According to optB88-vdW, a neutral Si-site vacancy (site 2 of 2) in MgBeSi₂As₄ [I-4, #82] (64-atom supercell, elemental reference states) (remark: doubtful: it includes the strain energy of another functional's geometry) has a formation energy of 3.29 eV.
At the r2SCAN+D3(BJ) level, a sheet of Pd2S3 [Pmmn] (1 layer) shows a computed band gap of 0.55 eV.
At the optB88-vdW level, a neutral Rh-on-Pt antisite in YRhPt [Imma, #74] (36-atom supercell, elemental reference states) (remark: doubtful: it includes the strain energy of another functional's geometry) shows a formation energy of 0.47 eV.
At the SCAN level, a neutral Sn-site vacancy (next to 4 Ge) in Si₅Ge₃Sn₂ [Cm, #8] (30-atom supercell, elemental reference states) (remark: doubtful: it includes the strain energy of another functional's geometry) shows a formation energy of 2.68 eV.
According to DFT-PBEsol, Cd replacing Li in LiNi₂P₂ [I4/mmm, #139] (1-in-5 replacement) has a DOS within ~0.4 eV of E_F of 0.488 states/eV per atom.
At the r2SCAN+SOC level, O replacing N (site 1 of 7) in Ta₃Nb₄N₇ [Amm2, #38] (with 14.3% oxygen) shows a DOS within ~0.4 eV of E_F of 0.192 states/eV per atom.
At the DFT-PBEsol level, Cs₂SeF₄Cl₂ [I4/m, #87] shows a bulk modulus of 3 GPa.
According to DFT-PBEsol, ScAg₂InO₄ [P-3m1, #164] has a bulk modulus of 131 GPa.
According to DFT (r2SCAN), a neutral Pd-on-Pt antisite in PtPd₄Cu₃ [Pmma, #51] (32-atom supercell, elemental reference states) has a formation energy of 0.12 eV.
According to hybrid DFT (HSE06), the ScHf₃Pt₂ (010) surface [Pmc2₁, #26] (film 8.1 angstroms in thickness) has a DOS within ~0.2 eV of E_F of 0.701 states/eV per atom.
At the HISS level, ScNi₄As₂ [P4₂/mnm, #136] shows a computed band gap of 0.00 eV.
According to hybrid DFT (HSE06), the CdHgOSe (100) surface [Pca2₁, #29] (film 16.7 angstroms in thickness) has a computed smallest direct gap of 0.889 eV.
According to r2SCAN+D4+SOC, CsLiCu₂Br₄ [I222, #23] (remark: doubtful: it includes the strain energy of another functional's geometry) has a formation energy from the elements of -1.21 eV/atom.
At the PET-MAD-S 1.6 (machine-learned potential) level, Ge replacing Sb in PdNiSb [F-43m, #216] (1-in-8 replacement) shows a substitution energy E_sub of 0.47 eV.
According to WC, the Ba₂PdGe (11-20) surface [R3m, #160] (film 9.0 angstroms in thickness) (remark: doubtful: it includes the strain energy of another functional's geometry) has a surface energy per unit area of 0.69 J/m2.
According to DFT (r2SCAN), the CsNa₂H₂F (010) surface [Immm, #71] (film 4.6 angstroms in thickness) has an electron affinity of 0.36 eV.
According to hybrid DFT (HSE06), a neutral Bi vacancy (6-fold site) in Au2Bi3 [P63/mmc] (30-atom cell, Au-rich) (remark: doubtful: it includes the strain energy of another functional's geometry) has a formation energy of 1.01 eV.
According to DFT (LDA), the (100) surface of Hf2PdGe2 [P4/mbm] (13.1 Å film) has an electron work function of 3.87 eV.
When undoped Ag2SeO3 (P21/c) is measured, the band gap is 3.72 eV (powder, diffuse reflectance). According to hybrid DFT (HSE06), Sb substituting for Se in Ag2SeO3 [P21/c] (1 in 8) has a computed largest energy gap near the Fermi level of 1.621 eV, a computed HOMO-LUMO gap of 1.525 eV, a cell spin magnetic moment of 1 μB and a largest local magnetic moment (spin contribution) of 0.439 μB.
At the hybrid DFT (HSE06) level, NaBaSrO₆At [F-43m, #216] shows a computed band gap of 2.94 eV.
At the hybrid DFT (HSE06) level, the double perovskite La₂NiRuO₆ (010) surface (film 5.6 angstroms in thickness) (remark: doubtful: the run may have ended in a false, metastable or unconverged electronic or spin state) shows a surface energy per unit area of 1.28 J/m2.
At the SCAN+rVV10 level, PdPt₆ [C2/m, #12] (remark: doubtful: it includes the strain energy of another functional's geometry) shows a formation energy from the elements of -0.02 eV/atom.
At the PET-OMat-S (machine-learned potential) level, FeCo₄Ir₇ [P2/m, #10] shows an average volume per atom of 13.1 Å3/atom.
At the rVV10 level, a neutral vanadium-site vacancy (next to 6 S) in W₂V₂S₅Se₃ [P3m1, #156] (36-atom supercell, elemental reference states) shows a formation energy of 4.68 eV.
According to AM05, V₅S₄ [I4/m, #87] has a DOS within ~0.4 eV of E_F of 0.654 states/eV per atom.
At the r2SCAN+SOC level, the Y₅SiSe₅ (100) surface [C2/m, #12] (film 18.2 angstroms in thickness) shows an electron work function of 3.29 eV.
As measured, Cr3Si (Pm-3n) has a volume of 11.81 Å³/atom (diffraction). At the MACE-MPA-0 (machine-learned potential) level, Cr3Si [Pm-3n] shows an average volume per atom of 11.4 Å3/atom.
At the hybrid DFT (HSE06) level, Nb substituting for Ta in TaWMoCo9 [R3m] (1 in 4) shows a DOS within ~0.4 eV of E_F of 0.417 states/eV per atom.
According to hybrid DFT (HSE06), Ru replacing Rh in RhFeNi₂O₆ [R3, #146] (1-in-4 replacement) (remark: doubtful) has a computed largest energy gap near the Fermi level of 0.607 eV, a computed HOMO-LUMO gap of 0.294 eV, a cell spin magnetic moment of 23 μB and a largest local magnetic moment (spin contribution) of 4.138 μB.
According to hybrid DFT (HSE06), a neutral Cu-site vacancy (site 3 of 3) in Pd₃Cu₅ [Cmmm, #65] (32-atom host supercell, Pd-rich regime) (remark: doubtful: it includes the strain energy of another functional's geometry) has a formation energy of 0.95 eV.
According to r2SCAN+SOC, the (001) surface of BaRh4Sn6 [I-42m] (14.4 Å film) has an electron work function of 4.21 eV.
According to GFN1-xTB (tight binding), B₇N₅P₂ [R3m, #160] has a DOS within ~0.4 eV of E_F of 0.009 states/eV per atom.